First-principles data

Formula & Symmetry & System & Functional & Remark & E$_{vac}$ − E$_{CBM}$ [eV] & expt. \\
\hline
In$_2$SeS & R3m, #160 & nanosheet, 1 layer & DFT-LDA & doubtful & 4.76 & - \\
AlGaP$_2$ (11$\bar{2}$0) surface & P3m1, #156 & 5.8 Å film & DFT (PBE) & - & 4.56 & - \\
AlInN$_2$ (010) surface & Pmc2$_1$, #26 & 11.6 Å film & DFT (PBE) & - & 4.19 & - \\
ZnCdCl$_4$ & - & nanosheet & DFT (PBE) & - & 3.88 & - \\
orthorhombic SnSe & Pnma, #62 & nanosheet, 3 layers & rev-vdW-DF2 & - & 3.78 & SnSe (orthorhombic (GeS-type, Pnma)): electron affinity = 4.03 eV ((100) face, photoemission plus optical absorption) \\
RbCsH$_2$ (11$\bar{2}$0) surface & R$\bar{3}$m, #166 & 11.0 Å film & PBE+D3(BJ) & - & 0.62 & - \\
ZnBeO$_2$ (110) surface & I$\bar{4}$2d, #122 & 4.5 Å film & DFT (PBEsol) & - & 3.52 & - \\
WSSe & - & nanosheet & HSE06 hybrid DFT & doubtful & 3.07 & - \\
GaIn$_3$P$_4$ (010) surface & Cm, #8 & 10.2 Å film & PBE+D3 & - & 4.14 & - \\
CdBiO2Cl & P21/m & sheet, 2 layers & HSE06@PBE & - & 3.86 & - \\
SnZrN$_2$Cl$_2$ & - & nanosheet & HSE06 hybrid DFT & - & 5.29 & - \\
IrTaTe$_4$ & - & substitutional niobium impurity at the tantalum site (Nb$_{Ta}$) in a sheet, 25% Nb & DFT (PBEsol) & - & 4.42 & - \\
α-PbO2-type TiO$_2$ (001) surface & - & 7.4 Å film & DFT (PBE) & - & 4.52 & TiO2 (rutile, P42/mnm): electron affinity = 3.9 eV (approximate) \\
wurtzite HgTe (10$\bar{1}$0) surface & - & 4.0 Å film & r2SCAN meta-GGA & - & 4.06 & HgTe (F-43m): electron affinity = 5.5 eV \\
CuLuNI (11$\bar{2}$0) surface & P3m1, #156 & 7.4 Å film & DFT (PBEsol) & - & 2.63 & - \\
Al$_2$InAs$_3$ (11$\bar{2}$0) surface & P3m1, #156 & 8.2 Å film & HSE06@PBE & - & 3.84 & - \\
Al$_2$InP$_3$ (010) surface & Imm2, #44 & 11.9 Å film & PBE+D3(BJ) & - & 4.48 & - \\
Ta2AsP & Imm2 & (010) surface, 3.4 Å film & DFT (PBE) & - & 4.74 & - \\
Al$_3$GaIn$_2$P$_3$As$_3$ (010) surface & Cm, #8 & 18.2 Å film & HSE06 hybrid DFT & - & 3.86 & - \\
Janus SnSSe & - & nanosheet, 5 layers & HSEsol & doubtful & 4.98 & - \\
stishovite (SiO2) & P42/mnm & (110) surface, 8.9 Å film & PBE+D3 & - & 4.37 & SiO2 (phase not stated): electron affinity = 0.9 eV \\
AlGa$_2$P$_2$Sb & - & slab cut parallel to the (11$\bar{2}$0) plane, about 8 Å thick (on the ordered crystal's own axes), with As for the outermost Sb & DFT (PBEsol) & - & 4.26 & - \\
2H-SnS$_2$ & - & nanosheet, 3 layers & PBE+D3(BJ) & - & 5.18 & SnS2 (P-3m1): electron affinity = 4.16 eV (single crystal, 300 K, slight surface contamination, possible band bending, XPS and IPES) \\
MoSeTe & R3m, #160 & nanosheet, 1 layer & r2SCAN meta-GGA & doubtful & 3.38 & - \\
VOCl & Pmmn, #59 & nanosheet, 1 layer & r2SCAN meta-GGA & - & 5.46 & - \\
c-BN (110) surface & - & 12.8 Å film & PBE0@PBE & - & 3.30 & BN (cubic, F-43m): electron affinity = -0.3 eV \\
Sn$_3$MgO$_4$ & I4mm, #107 & nanosheet, 2 layers & r²SCAN+D3(BJ) & doubtful & 3.71 & - \\
MgKSb (100) surface & P4/nmm, #129 & 9.7 Å film & HSE06@PBE & - & 2.38 & - \\
BiSbSeTe$_2$ & P2$_1$/m, #11 & nanosheet, 1 layer & PBE+D3(BJ) & - & 4.37 & - \\
AlGaPSb (11$\bar{2}$0) surface & R3m, #160 & 4.1 Å film & DFT (PBEsol) & - & 3.74 & - \\
Ge$_3$H & - & nanosheet, with Br for the outermost H & r²SCAN+D3(BJ) & - & 5.11 & - \\
zinc-blende InSb & F-43m & (110) surface, 7.0 Å film & DFT (PBEsol) & - & 4.41 & electron affinity = 4.59 eV (single crystal, (110) face, photoelectric threshold minus gap) \\